{"formula": "B2NP", "sg": "P3m1", "case": "+1.5% biaxial strain in the (0001) plane", "xc": "DFT (PBEsol)", "volume [Å³ per atom]": 8.9}
{"formula": "body-centered cubic Mo", "observed": "volume = 15.57 Å³/atom (diffraction)", "xc": "SCAN", "volume [Å³ per atom]": 15.6}
{"formula": "Ta2NbCN2", "sg": "P3m1", "xc": "r2SCAN meta-GGA", "formation energy per atom [eV per atom]": -1.01}
{"formula": "zinc-blende GaAs", "case": "+3% equibiaxial strain in (111), other strain components zero", "xc": "DFT (PBEsol)", "average nearest-neighbor distance [Å]": 2.489, "smallest first-neighbour distance of gallium [Å]": 2.489, "largest Ga–ligand distance in the first coordination shell [Å]": 2.521}
{"formula": "V3W", "sg": "Fm-3m", "xc": "PET-OMAD-S (machine-learned potential)", "B0 [GPa]": 196}
{"formula": "fcc Cu", "case": "+0.8% equibiaxial strain in (001)", "observed": "unstrained Cu (Fm-3m): volume = 11.83 Å³/atom (diffraction)", "xc": "GFN1-xTB (tight binding)", "volume [Å³ per atom]": 14.0}
{"formula": "NaCl-type YS", "observed": "a = 5.466 Å (NaCl type), density = 4.95 g/cm³ (cubic, theoretical density)", "xc": "DFT (PBEsol)", "lattice constant a [Å]": 5.459, "ρ_calc [g/cc]": 4.940, "average nearest-neighbor distance [Å]": 2.729, "smallest first-neighbour distance of sulfur [Å]": 2.729, "largest S–ligand distance in the first coordination shell [Å]": 2.729}
{"formula": "alpha-GeTe", "sg": "R3m", "case": "-3% biaxial strain in the (0001) plane", "xc": "r2SCAN meta-GGA", "E_strained − E_unstrained [meV/atom]": 15.03, "average of the two in-plane principal stresses (tension taken as positive) [GPa]": -2.860}
{"formula": "half-Heusler LiInGe", "observed": "a = 6.304 Å (MgAgAs type)", "xc": "DFT (PBEsol)", "ρ_calc [g/cc]": 5.190, "average nearest-neighbor distance [Å]": 2.723, "lattice constant a [Å]": 6.289, "mean distance between the indium site and the 4 closest atoms [Å]": 2.723}
{"formula": "chalcopyrite LiGaTe2", "observed": "band gap = 2.31 eV (chalcopyrite)", "xc": "DFT-LDA", "calculated min. direct gap [eV]": 1.812}
{"formula": "Be2C", "sg": "Fm-3m", "case": "+1.6% equibiaxial strain in (001)", "observed": "unstrained Be2C (Fm-3m): volume = 6.77 Å³/atom (diffraction)", "xc": "DFT (PBEsol)", "volume [Å³ per atom]": 6.9}
{"formula": "B1 ScS", "xc": "AM05", "C44 [GPa]": 34.44, "VRH Poisson's ratio": 0.273, "longitudinal wave speed cL in a polycrystal [km s⁻¹]": 7.048, "vt (polycrystal) [km s⁻¹]": 3.936, "θD from the mean sound velocity [K]": 507.0}
{"formula": "AgCd", "sg": "Pm-3m", "case": "+2.4% axial strain in the [111] direction", "xc": "MS2", "average DOS within approximately ±0.2 eV of the Fermi level [states/eV per atom]": 0.252, "mean Fermi velocity ⟨vF⟩ [10⁵ m/s]": 15.23}
{"formula": "TiRuAl", "sg": "I4mm", "xc": "r2SCAN meta-GGA", "C12 [GPa]": 106.1, "C13 [GPa]": 134.1, "C33 [GPa]": 216.9, "C44 [GPa]": 105.5, "largest atomic spin magnetic moment [μB]": 0.579, "free-carrier plasma energy averaged over all directions [eV]": 2.317}
{"formula": "NaInSe2", "sg": "R-3m", "xc": "DFT (PBEsol)", "isotropic shear modulus μ (Hill approximation) [GPa]": 25.18, "VRH-averaged elastic modulus E [GPa]": 62.96, "C11 [GPa]": 88.18, "C12 [GPa]": 29.76, "C13 [GPa]": 22.24}
{"formula": "L12 ScGa3", "sg": "Pm-3m", "case": "-2.25% equibiaxial strain in (111)", "xc": "r2SCAN meta-GGA", "remark": "doubtful", "mean Fermi velocity ⟨vF⟩ [10⁵ m/s]": 6.338}
{"formula": "Li4Zn4PN3", "sg": "P-43m", "xc": "PET-OMAD-S (machine-learned potential)", "isotropic shear modulus μ (Hill approximation) [GPa]": 68.41, "VRH-averaged elastic modulus E [GPa]": 167.3, "frequency of the highest optical mode at Γ in the computed cell [cm-1]": 583.6, "energy of mixing ΔE_mix (reference states: LiZnP and LiZnN, both in space group F-43m) [meV/atom]": 95.19, "VRH Poisson's ratio": 0.223, "longitudinal wave speed cL in a polycrystal [km s⁻¹]": 6.467}
{"formula": "ScGaN2", "sg": "P3m1", "xc": "PET-OMAD-S (machine-learned potential)", "formation energy per atom [eV per atom]": -1.13}
{"formula": "NaCl-type ScP", "case": "external pressure of 16 GPa", "observed": "ScP (Fm-3m) at ambient pressure: band gap = 1.1 eV (p to d gap)", "xc": "DFT (PBEsol)", "calculated bandgap [eV]": 0.00}
{"formula": "zinc-blende SnGe", "case": "+0.8% equibiaxial strain in (001)", "xc": "GFN1-xTB (tight binding)", "volume [Å³ per atom]": 28.4}
{"formula": "hexagonal diamond Si", "sg": "P63/mmc", "case": "+0.75% shear strain between [1-100] and [11-20]", "observed": "unstrained Si (4-layer polytype, P63/mmc): band gap = 1.2 eV (optical transmission)", "xc": "RPBE", "calculated bandgap [eV]": 0.47}
{"formula": "CsInSe2", "sg": "I4/mcm", "case": "constrained to the TlInSe2 lattice", "observed": "unstrained CsInSe2 (phase not stated): band gap = 2.81 eV", "xc": "DFT-LDA", "calculated bandgap [eV]": 1.30}
{"formula": "LaYNb2O8", "sg": "C2", "xc": "DFT (PBE)", "remark": "doubtful", "harmonic mean of the directional hole effective masses [m_e]": 1.764}
{"formula": "TiSiN", "sg": "I-4m2", "xc": "DFT-LDA", "remark": "doubtful: it includes the strain energy of another functional's geometry", "formation energy per atom [eV per atom]": -1.00}